bcc Ta (111) (thickness t = 4.7 Å) was studied in GGA-PBE, where its D(E) averaged from about 0.2 eV below to about 0.2 eV above EF equals 0.977 states/eV per atom.
AgCu₂Sn (P2₁/m) was studied in MACE-MPA-0 (machine-learned potential) (remark: without LO-TO splitting), where its ω_max(Γ) equals 167 cm-1.
Within GGA-PBE, a C substitutional on N in rock-salt ZrN (Fm3̄m) (12.5% C substitution) is found to have a D(E) averaged from about 0.4 eV below to about 0.4 eV above EF of 0.317 states/eV per atom.
LaBiScAlO₆ (I4̄) was studied in GGA-PBEsol, where its volume equals 11.8 Å^3/atom.
ordered Ba₀.₅Sr₀.₅TiO₃ (Fm3̄m) was studied in GGA-PBEsol, where its bulk modulus B equals 183 GPa.
A neutral As antisite on the In site in InGaAlAs₃ (P3m1) (pure-element reservoirs, 24-atom supercell) was studied in PET-OMat-S (machine-learned potential), where its defect formation enthalpy ΔHf equals 1.31 eV.
h-MgO (101̄0) (P6₃/mmc) (thickness t = 18.1 Å) was studied in GGA-PBEsol, where its IP equals 5.25 eV. When MgO (Fm-3m) is measured, the ionisation energy is 6.7 eV (MIES).
A neutral vacant Se site in HfSSe (P3m1) (pure-element reservoirs, 27-atom supercell) was studied in optB88-vdW (remark: doubtful: it includes the strain energy of another functional's geometry), where its defect formation enthalpy ΔHf equals 3.72 eV.
A Zn substitutional on Co in Co₂Pd (P3̄m1) (5.56% Zn substitution) was studied in GGA-PBE, where its D(E) averaged from about 0.4 eV below to about 0.4 eV above EF equals 1.069 states/eV per atom, its spin polarisation in the vicinity of the Fermi level equals -63.75 %, its net magnetic moment of the simulation cell (spin only) equals 31.81 μB and its maximum local spin moment equals 1.801 μB.
ZnNi₃TiSiO₈ (R3m) was studied in CHGNet 0.3.0 (machine-learned potential), where its bulk modulus B equals 136 GPa.
zircon-type HfSiO₄ was studied in GGA-PBEsol, where its volume equals 10.7 Å^3/atom. Experiment gives HfSiO4 (I41/amd) a volume of 10.73 Å³/atom (diffraction).
LaHg₂ (P6/mmm) was studied in GGA-PBEsol, where its unit-cell parameter a equals 5.020 angstrom, its unit-cell edge length c equals 3.474 angstrom, its mass per unit volume equals 11.83 g/cm3, its mean nearest-neighbour distance equals 3.058 angstrom and its shortest nearest-neighbor distance equals 2.898 angstrom. In experiments on it, a = 4.958, c = 3.64 Å (AlB2 type).
MoW₂Al (Imm2) was studied in PET-MAD-S 1.6 (machine-learned potential), where its isotropic shear modulus μ (Hill approximation) equals 106.5 GPa, its Hill-averaged Young's modulus equals 273.3 GPa, its largest normal-mode wavenumber at the simulation cell's Brillouin-zone center equals 346.0 cm-1, its ΔE_mix vs. Immm Mo₃Al and Immm W₃Al equals 11.36 meV/atom, its Poisson's ratio νH in the Hill approximation equals 0.283 and its aggregate compressional wave velocity VP equals 5.187 km/s.
Within SevenNet-0 (machine-learned potential), a neutral vacant Cu site in delafossite LaCuO₂ (pure-element reservoirs, 32-atom supercell) is found to have a defect formation enthalpy ΔHf of 1.08 eV.
A neutral vacant Ni site in Fe₆PtNi (P4/mmm) (pure-element reservoirs, 32-atom supercell) was studied in GGA-PBEsol, where its defect formation enthalpy ΔHf equals 1.74 eV.
Within GGA-PBE, the (11-20) surface of PbSiGe2 (R3m) (8.5 Å film) (remark: doubtful) is found to have a D(E) averaged from about 0.2 eV below to about 0.2 eV above EF of 0.244 states/eV per atom.
The (0001) surface of Rb3Bi (P63/mmc) (17.4 Å film) was studied in r²SCAN, where its IP equals 2.10 eV.
A B substitutional on C (next to 3 Ta and 3 Ti) in Ta₂TiC₃ (P3̄m1) (sublattice concentration 1/12) was studied in DFT-LDA, where its D(E) averaged from about 0.4 eV below to about 0.4 eV above EF equals 0.306 states/eV per atom.
Within HSEsol, ordered InTe₀.₅S₀.₅ (100) (Pmn2₁) (thickness t = 8.5 Å) is found to have a conduction band minimum below the vacuum level of 4.10 eV.
Within GGA-PBE, Y₂O₃ (0001) (R3̄c) (thickness t = 10.1 Å) is found to have an IP of 3.54 eV.
Within revPBE+D3(BJ), the (100) surface of InGa2N3 (Cmc21) (5.0 Å film) is found to have a conduction band minimum below the vacuum level of 4.58 eV.
rutile-type PdF₂ (100) (P4₂/mnm) (thickness t = 7.2 Å) was studied in vdW-DF-cx, where its D(E) averaged from about 0.2 eV below to about 0.2 eV above EF equals 0.788 states/eV per atom.
Mg8O7N (Fmmm) (close pair) was studied in GGA-PBEsol, where its shortest N–N distance equals 2.887 angstrom.
ordered HgS₀.₅Se₀.₅ (112̄0) (P3m1) (thickness t = 6.4 Å) was studied in GGA-PBEsol, where its IP equals 5.69 eV.
A Ta substitutional on Nb in NbMo₂ (P3̄m1) (25% Ta substitution) was studied in DFT-LDA, where its D(E) averaged from about 0.4 eV below to about 0.4 eV above EF equals 0.582 states/eV per atom.
Within revTPSS, a sheet of PbSnO2 (Pmma) (2 layers) is found to have a conduction band minimum below the vacuum level of 2.92 eV.
A neutral vacant Li site in gamma-LiAlO₂ (32-site supercell) was studied in HSE03, where its calculated maximum bandgap in the neighbourhood of the Fermi energy equals 5.766 eV, its calculated energy separation between the highest filled and lowest empty states equals 0.033 eV, its net magnetic moment of the simulation cell (spin only) equals 1 μB and its maximum local spin moment equals 0.234 μB.
Within GGA-PBEsol, YCoO₃ (112̄0) (R3̄c) (thickness t = 10.7 Å) is found to have a mean nearest-neighbour distance of 1.938 angstrom, a film thickness t from the outermost nuclear positions of 9.931 angstrom and a shortest nearest-neighbor distance of 1.827 angstrom.
cubic SrSnO3 (Pm-3m) was studied in SevenNet-0 (machine-learned potential), where its volume equals 13.9 Å^3/atom. Experiment gives SrSnO3 (Pnma) a volume of 13.07 Å³/atom (diffraction).
Within GGA-PBEsol, Ti₂HfCN₂ (010) (Immm) (thickness t = 6.6 Å) is found to have a D(E) averaged from about 0.2 eV below to about 0.2 eV above EF of 0.282 states/eV per atom.
Al substituting for Ge (site 3 of 3) in Ge3Si3N8 (Pm) (8.33% Al) was studied in GGA-PBE, where its unit-cell parameter a equals 7.889 angstrom, its length of lattice vector b equals 3.013 angstrom, its unit-cell edge length c equals 7.903 angstrom, its average distance from the dopant site to its 4 nearest neighbors equals 1.840 angstrom and its volumetric strain based on volume per atom equals 0.126 %.
Within GGA-PBE, Sc₂TiSiO₇ (010) (Cm) (thickness t = 13.1 Å) is found to have a conduction band minimum below the vacuum level of 2.55 eV.